compound & space group & case & method & remark & result & experiment \\
\hline
ZnCu$_{7}$ & No. 225 & - & HSE06 hybrid DFT & doubtful: it includes the strain energy of another functional's geometry & formation energy -0.03 eV/atom & - \\
CrMo$_{3}$C$_{2}$N$_{2}$ & No. 156 & - & MACE-MPA-0 (machine-learned potential) & - & elastic constant C44 158.0 GPa; Poisson's ratio (Hill average) 0.307; longitudinal speed of sound in a polycrystal 8.707 km/s; transverse speed of sound in a polycrystal 4.596 km/s; elastic Debye temperature 716.8 K & - \\
Sc$_{2}$FeCo$_{3}$ & No. 166 & - & HSE06 hybrid DFT & - & density of states within about 0.2 eV of the Fermi level 0.391 states/eV per atom; spin polarisation near the Fermi level -36.67 %; largest spin moment on one atom 2.994 μB & - \\
copper metavanadate & No. 38 & - & OFR2 & doubtful & electron effective mass 4.88 m_e & - \\
CsFe$_{2}$Bi$_{2}$ & No. 139 & - & r2SCAN meta-GGA & - & formation energy 0.08 eV/atom & - \\
Mn$_{5}$Ga$_{2}$Pb & No. 119 & - & r2SCAN meta-GGA & not the ground state & magnetic moment 0.00 μB/atom & - \\
Zr$_{6}$InBi & No. 200 & - & r2SCAN meta-GGA & - & volume 22.8 Å³/atom & - \\
L10 CoPt & - & +0.5% uniaxial strain along [001] & PET-OMat-S (machine-learned potential) & - & energy relative to the unstrained cell 0.182 meV/atom; uniaxial stress, positive in tension 0.875 GPa & - \\
BaSrIn$_{2}$ & No. 160 & - & MACE-MPA-0 (machine-learned potential) & - & elastic constant C44 15.22 GPa; Poisson's ratio (Hill average) 0.235; longitudinal speed of sound in a polycrystal 2.382 km/s; transverse speed of sound in a polycrystal 1.402 km/s; elastic Debye temperature 134.6 K & - \\
MnFe$_{8}$Pd$_{2}$Ni & No. 25 & +2.4% uniaxial strain along [001] & HSE06 hybrid DFT & - & density of states within about 0.4 eV of the Fermi level 0.354 states/eV per atom; spin polarisation near the Fermi level -51.02 %; largest spin moment on one atom 3.647 μB & - \\
KNp$_{2}$Te$_{6}$ & No. 71 & +3% biaxial strain in the (001) plane & HSE06 hybrid DFT & doubtful: the k-points may have missed a band edge, or a crossing of bands & spin polarisation near the Fermi level 77.01 %; largest spin moment on one atom 3.608 μB & - \\
NbCo$_{2}$ & No. 194 & -1% uniaxial strain along [0001] & HSE06 hybrid DFT & doubtful & volume 13.5 Å³/atom & unstrained NbCo2 (Fd-3m): volume = 12.95 Å³/atom (diffraction) \\